{"formula": "ordered Hf0.5Zr0.5NBr", "case": "2D form, +1.5% uniaxial strain in its plane, at right angles to a shortest lattice vector", "xc": "GGA-PBEsol", "computed band gap [eV]": 1.75}
{"formula": "magnesium osmium hydride Mg2OsH6", "sg": "Fm-3m", "case": "+3% biaxial strain in the (111) plane, other dimensions held", "xc": "GW (G0W0 from PBE)", "computed band gap [eV]": 4.54}
{"formula": "Co2NiIn intermetallic", "sg": "I4/mmm", "case": "+1.2% biaxial strain in the (001) plane", "xc": "PET-OMat-S (machine-learned potential)", "volume [Å³ per atom]": 13.2}
{"formula": "Th2As2SeS", "sg": "P21/m", "case": "at 3 GPa", "xc": "r²SCAN", "density of states within about 0.4 eV of the Fermi level [states/eV per atom]": 0.340}
{"formula": "paraelectric lithium niobate", "case": "at 9 GPa", "xc": "HSE06@PBE", "computed smallest direct gap [eV]": 4.721, "experiment": "LiNbO3 (R3c) at ambient pressure: smallest direct gap 3.9 eV (single crystal, 298 K, direct transition)"}
{"formula": "Ag3Cu3Sn2", "sg": "Pm", "case": "-3% biaxial strain in the (001) plane", "xc": "GGA-PBEsol", "longest distance from Sn to its first shell of neighbours [Å]": 3.070, "strain normal to the (001) plane [%]": 4.645}
{"formula": "Ga3AlN3P", "sg": "P3m1", "xc": "GGA-PBEsol", "volume [Å³ per atom]": 13.0}
{"formula": "beryllium silicon nitride", "sg": "P-6m2", "xc": "PBE+D3(BJ)", "volume [Å³ per atom]": 9.4, "experiment": "BeSiN2 (Pna21): volume 8.36 Å³/atom (diffraction)"}
{"formula": "V2Mn2InO10", "sg": "C2/m", "xc": "r²SCAN", "largest spin moment on one atom [μB]": 3.310}
{"formula": "ordered W0.5Mo0.5Zn6", "sg": "R-3m", "case": "-4.5% biaxial strain in the (0001) plane, other dimensions held", "xc": "PW91", "remark": "doubtful", "density of states within about 0.4 eV of the Fermi level [states/eV per atom]": 0.365, "spin polarisation near the Fermi level [%]": -11.92}
{"formula": "lanthanum scandium aluminum oxide La2ScAlO6", "sg": "I4/m", "case": "+2% biaxial strain in the (001) plane", "xc": "GGA-PBEsol", "remark": "doubtful", "hole mass (harmonic mean over directions) [m_e]": 1.003}
{"formula": "ordered MgGe0.5Si0.5N2", "sg": "Pc", "xc": "r²SCAN", "remark": "without LO-TO splitting", "highest zone-center phonon [cm⁻¹]": 894}
{"formula": "W3NbGeSi7", "sg": "I4mm", "xc": "r²SCAN", "density of states within about 0.4 eV of the Fermi level [states/eV per atom]": 0.222}
{"formula": "Li4Na2HgPb intermetallic", "sg": "P4/mmm", "xc": "PET-OMAD-S (machine-learned potential)", "elastic constant C44 [GPa]": 14.55, "Poisson's ratio (Hill average)": 0.297, "longitudinal speed of sound in a polycrystal [km/s]": 2.648, "transverse speed of sound in a polycrystal [km/s]": 1.423, "elastic Debye temperature [K]": 173.1}
{"formula": "antifluorite magnesium stannide", "sg": "Fm-3m", "xc": "GGA-PBEsol", "density [g/cm³]": 3.639, "mean distance to the nearest neighbour [Å]": 2.916, "lattice constant a [Å]": 6.735, "mean distance from the Sn site to its 8 nearest neighbours [Å]": 2.916, "experiment": "density 3.57 g/cm³ (antifluorite), a = 6.765 Å (300 K)"}
{"formula": "ordered SnSe0.75S0.75Te0.5", "case": "2D form", "xc": "PBE+D3(BJ)", "remark": "doubtful", "work function [eV]": 5.28}
{"formula": "wurtzite SnC", "sg": "P63mc", "case": "-0.75% biaxial strain in the (0001) plane", "xc": "PW91", "electron effective mass [electron masses]": 0.08}
{"formula": "anti-Ruddlesden-Popper Sr4Sb2O", "sg": "I4/mmm", "xc": "GGA-PBEsol", "elastic constant C13 [GPa]": 23.97, "elastic constant C33 [GPa]": 79.61, "elastic constant C44 [GPa]": 24.85, "Poisson's ratio (Hill average)": 0.230, "longitudinal speed of sound in a polycrystal [km/s]": 4.184, "transverse speed of sound in a polycrystal [km/s]": 2.476}
{"formula": "InAl2As2Sb", "sg": "P3m1", "xc": "LDA", "shear modulus (Hill average) [GPa]": 31.08, "Young's modulus (Hill average) [GPa]": 79.56, "elastic constant C11 [GPa]": 104.0, "elastic constant C12 [GPa]": 38.61, "elastic constant C13 [GPa]": 33.91, "elastic constant C33 [GPa]": 122.1}
{"formula": "rutile molybdenum dioxide", "xc": "SCAN", "remark": "doubtful: it includes the strain energy of another functional's geometry", "formation energy [eV per atom]": -2.08, "experiment": "formation enthalpy -130 kcal/mol (tetragonal, TiO2 type, 298 K)"}
{"formula": "NaMnGe3O8", "sg": "P-1", "xc": "PBE+U", "volume [Å³ per atom]": 14.5}
{"formula": "ordered In1.5Ga0.5O3", "sg": "R3", "xc": "GGA-PBEsol", "volume [Å³ per atom]": 11.9}
{"formula": "AlB2-type hafnium diboride", "xc": "PW91", "volume [Å³ per atom]": 10.0, "experiment": "volume 9.90 Å³/atom (diffraction)"}
{"formula": "fluorite-type lutetium dihydride", "case": "+0.5% biaxial strain in the (111) plane", "xc": "GGA-PBEsol", "volume [Å³ per atom]": 10.3, "experiment": "unstrained LuH2 (Fm-3m): volume 10.62 Å³/atom (diffraction)"}